DFT results

orthorhombic ordered CuCl0.5Br0.5 (No. 26), (010) face, 6.6 Å thin film by DFT (PBEsol) => electron affinity χ 3.71 eV
tungsten disulfide, two-dimensional crystal by DFT-LDA => electron affinity χ 3.95 eV
triclinic ordered Na3BSe2.5S0.5 (No. 1) by r²SCAN+D3(BJ) => directionally averaged hole effective mass (harmonic mean) 1.488 m_e, mixing enthalpy with respect to C2/c Na3BS3 and C2/c Na3BSe3 1.471 meV/atom
orthorhombic ordered W0.75Mo0.25S2 (No. 25), Li(i)⁰, supercell size: 24 atoms by PBE+D3(BJ) => max. displacement of host atoms 0.078 angstrom
strontium nitride fluoride, (11-20)-oriented film, ≈8-Å-thick layer, film plane {110} in the underlying cubic frame, outermost F exchanged for Cl by hybrid DFT (HSE06) => calculated min. direct gap 1.473 eV
TiTaGe2Si2 (C2), In substituting for Si (10-fold site), 12.5% In by DFT (r2SCAN) => N(E) within ~0.4 eV of EF 0.286 states/eV per atom
trigonal InBP2 (No. 156) by MACE-MPA-0 (machine-learned potential) (remark: without LO-TO splitting) => maximum zone-center phonon frequency (no LO-TO splitting) 585 1/cm
CaPbHf2O6 (I-42m) by SevenNet-l3i5+D3(BJ) (machine-learned potential) => highest Gamma-point phonon wavenumber of the calculated cell 792.5 1/cm
diamond cubic silicon (No. 227), (111) face, H-passivated thin film, t = 15.7 Å by DFT (PBE) => electron affinity χ 3.87 eV
tetragonal ordered Mg0.25Cd0.5Zn0.25Te (No. 82) by rSCAN (remark: doubtful: it includes the strain energy of another functional's geometry) => formation enthalpy -0.67 eV/atom
NiAs-type PtSn (No. 194), (11-20) face, 6.2 Å thin film by DFT (PBEsol) => surface energy per unit area 1.20 J/m2
orthorhombic magnesium diselenite (No. 60), Mg(i)⁰, 32 atoms per supercell, pure elements as reference by DFT (PBEsol) => formation energy -1.62 eV
rhombohedral ordered MgSn0.5Ge0.5O3 (No. 146), Va(O)⁰ (site 2 of 2), supercell size: 40 atoms by DFT (PBEsol) => mean radial displacement of the defect's first coordination shell (positive outward) 0.024 angstrom, max. displacement of host atoms 0.152 angstrom
rhombohedral antimony trisulfide (No. 166), two-dimensional crystal, 1 ML by PBE+D3 => ionization potential (IP) 5.93 eV
orthorhombic SnPbGe2 (tin lead germanide) (No. 25), In(Sn), dopant: In, 25% by PW91 => N(E) within ~0.4 eV of EF 0.236 states/eV per atom
monoclinic ordered W0.5Mo0.5SSe (No. 6), two-dimensional crystal, thickness of 2 layers by DFT-LDA (remark: doubtful) => electron affinity χ 5.22 eV
CaGe2O5 (P-1), neutral Ge vacancy (site 3 of 3), 32-atom cell by DFT (r2SCAN) => cell spin magnetic moment 4 μ_B, maximum site-projected spin moment 0.835 μ_B
WS3 (Pm-3m), Nb substituting for W, 1 in 8 by LDA+U => calculated energy gap between occupied and unoccupied states 0.000 eV
orthorhombic vanadium(III) oxychloride (No. 59), two-dimensional crystal, 1 ML by DFT-LDA => N(E) within ~0.2 eV of EF 0.869 states/eV per atom, spin polarisation near the Fermi level 98.87 %, maximum site-projected spin moment 1.853 μ_B
tetragonal Hg5In2Te8 (mercury indium telluride) (No. 119), Tl(Hg) (site 1 of 2), site fraction 1/10 by PET-MAD-S 1.6 (machine-learned potential) => substitutional energy 0.03 eV
Sn4S5Se3 (Pm), sheet, 1 layer by PBE+D3(BJ) => calculated min. direct gap 1.050 eV; vs expt.: bulk SnS1.25Se0.75 (alloy, P-3m1): optical gap 1.71 eV (300 K, piezoreflectance)
monoclinic hafnium tetrabromide (No. 13) by SCAN => effective mass of electrons 2.52 m_e
chalcopyrite copper aluminum ditelluride, (110) face, 8.6 Å thin film by DFT (PBE) => surface energy per unit area 0.32 J/m2
trigonal SnSi2Ge3 (No. 156), In(Sn), site fraction 1/4 by DFT (r2SCAN) => N(E) within ~0.4 eV of EF 0.087 states/eV per atom